Calculated properties

| Compound | Symmetry | Case | experimental value | Functional | Remark | Volume [Å³ per atom] |
|---|---|---|---|---|---|---|
| Sr4TiGeO8 | Cmmm | - | - | PBEsol | - | 13.1 |
| ordered In0.4Al0.6P0.2As0.8 | Imm2 | - | - | MACE-MPA-0+D3(BJ) (machine-learned potential) | - | 24.3 |
| TiMnFePt | F-43m | (001) in-plane biaxial strain of +1.5% | - | r2SCAN | doubtful | 14.2 |
| CaYPTe | R3m | - | - | PBEsol | - | 26.3 |
| ilmenite NiTiO3 | R-3 | - | volume 10.11 Å³/atom (diffraction) | PBEsol | - | 9.8 |
| LiAg2Cl3 | Cmcm | - | - | revTPSS | - | 19.9 |
| LaAlSiO5 | C2/c | - | - | MACE-MPA-0 (machine-learned potential) | - | 11.7 |
| ordered In0.8Al0.2As0.2Sb0.8 | R3m | - | - | PET-OMat-S (machine-learned potential) | - | 33.8 |
| CsLiZnTe2 | I-4m2 | - | - | WC | - | 30.1 |
| In2TiS3 | P21/m | - | - | r²SCAN+rVV10 | - | 21.7 |
| LaB6 | Pm-3m | - | volume 10.26 Å³/atom (diffraction) | PBEsol | - | 10.1 |
| FeAu8 | I4/mmm | - | - | MACE-MPA-0 (machine-learned potential) | - | 17.5 |